DFT (LDA) predicts that SrCaF4 [P4/mmm] has a computed energy gap of 6.98 eV.
GW (G0W0@PBEsol) predicts that Ga2AlP2As [I-4m2] has a computed energy gap of 2.00 eV.
GLLB-SC gives Cs2AgInCl6 double perovskite [Fm-3m] a computed energy gap of 2.51 eV.
hybrid DFT (HSE06) predicts that HfNiSi [F-43m] (at 8 GPa) has a computed energy gap of 0.98 eV.
AM05 gives trigonal CaAl2Ge2 (calcium aluminum germanide) [#164] a computed energy gap of 0.00 eV.
HSE06@PBE predicts that rock salt KBr [#225] has a computed energy gap of 5.59 eV. Experiment gives it a band gap of 7.4 eV.
DFT (LDA) predicts that Pt5AlP [P4/mmm] (on the lattice of Pt5InP) has a computed energy gap of 0.00 eV.
PBE0@PBE predicts that rhombohedral ordered Mg0.5Zn0.5O [#166] (+1.5% (11-20) biaxial strain) has a computed energy gap of 4.93 eV. In experiments on Mg0.5Zn0.5O (alloy), the band gap is 4.5 eV (film, metastable solid solution).
DFT-PBEsol gives cubic Nb3Au intermetallic [#223] (in the Nb3Ga lattice) a computed energy gap of 0.00 eV. In experiments on unstrained Nb3Au (Pm-3n), the band gap is 0 eV (a metal, no gap).
DFT-PBE predicts that tetragonal LaCuSb2 (lanthanum copper antimonide) [#129] has a computed energy gap of 0.00 eV. Measurements on it find a band gap of 0 eV (a metal, no gap).
r2SCAN0 gives cubic ordered Zn0.75Cd0.25Te [#215] a computed energy gap of 3.04 eV.
GW (G0W0@PBE) gives cubic perovskite CdCsCl3 a computed energy gap of 3.45 eV. Experiment gives CdCsCl3 (P63/mmc) an optical gap of 4.75 eV (optical absorption).
DFT (r2SCAN) predicts that cubic antiperovskite K3BrO (in the K3AuO lattice) has a computed energy gap of 1.33 eV.
GW (G0W0@PBE) gives cubic BN [#216] a computed energy gap of 5.98 eV. In the lab, it shows a band gap of 6.2 eV (zinc blende, soft x-ray emission spectroscopy).
GW (G0W0@PBEsol) predicts that wurtzite MgSe [#186] has a computed energy gap of 4.10 eV. Experimentally, MgSe (zinc blende, F-43m) has a band gap of 4.05 eV (300 K).
hybrid DFT (HSE06) gives tetragonal Na2PtH4 (sodium platinum hydride) [#139] a computed energy gap of 3.21 eV.
DFT (LDA) gives hexagonal K3Sb (potassium antimonide) [#194] a computed energy gap of 0.44 eV. In the lab, K3Sb (P63/mmc) shows a band gap of 1.1 eV (hexagonal, Na3As type, n-type).
DFT-PBEsol gives tetragonal SrRu2P2 (strontium ruthenium phosphide) [#139] a computed energy gap of 0.00 eV.
hybrid DFT (HSE06) gives half-Heusler NiTiSi (uniaxial strain ε = -1.2% along [001]) a computed energy gap of 1.02 eV.
r2SCAN+SOC predicts that CaGa2 [P63/mmc] has a computed energy gap of 0.00 eV.
GW (G0W0@PBEsol) gives YAlN2 [P3m1] (+2% biaxial strain in the (0001) plane, other dimensions held) a computed energy gap of 2.63 eV.
PBE0 gives rock salt CaS [#225] (+1.5% (001) biaxial strain, out-of-plane dimension fixed) a computed energy gap of 4.33 eV. As measured, unstrained CaS (NaCl type, Fm-3m) has a band gap of 4.43 eV (single crystal, 2 K, indirect, X conduction band to Γ valence band).
PBE0 predicts that orthorhombic ordered Si0.5Ge0.25Sn0.25 [#25] (+2.25% (001) biaxial strain, out-of-plane dimension fixed) (remark: doubtful: the step to a band edge, which was taken from another method's bands, may not hold here) has a computed energy gap of 1.19 eV.
HSE06@PBE gives trigonal GaSrSiH [#156] a computed energy gap of 0.83 eV.
PBE0 gives c-BAs (-0.8% (111) biaxial strain) a computed energy gap of 2.50 eV. Experimentally, unstrained BAs (F-43m) has a band gap of 1.8 eV (approximate value).
SCAN gives α-GeTe [R3m] (+1.6% biaxial strain in the (0001) plane, other dimensions held) a computed energy gap of 0.58 eV. Experimentally, unstrained GeTe (distorted rock salt, R3m) has a band gap of 0.6 eV.
DFT-PBE gives tetragonal RuCuAl2 intermetallic [#123] a computed energy gap of 0.00 eV.
hybrid DFT (HSE06) predicts that cubic ScAuSi (scandium gold silicide) [#216] has a computed energy gap of 0.96 eV.
r2SCAN+D3(BJ)+SOC gives tetragonal Nb2VCN2 [#139] (in the ZrNb2CN2 lattice) a computed energy gap of 0.00 eV.
DFT-PBEsol predicts that tetragonal BeZnS2 (beryllium zinc sulfide) [#115] (uniaxial strain ε = -2.4% along [100]) has a computed energy gap of 2.69 eV.
GLLB-SC gives rhombohedral AlH3 (aluminum hydride) [#167] (5 GPa) a computed energy gap of 5.63 eV. Experimentally, AlH3 (R-3c) at ambient pressure has an optical gap of 3.72 eV (powder, UV-vis diffuse reflectance absorption edge).
r2SCANh predicts that wurtzite GaN (-3% [0001] uniaxial strain, lateral dimensions fixed) has a computed energy gap of 3.26 eV. Measurements on unstrained GaN (wurtzite, P63mc) find a band gap of 3.4 eV (optical).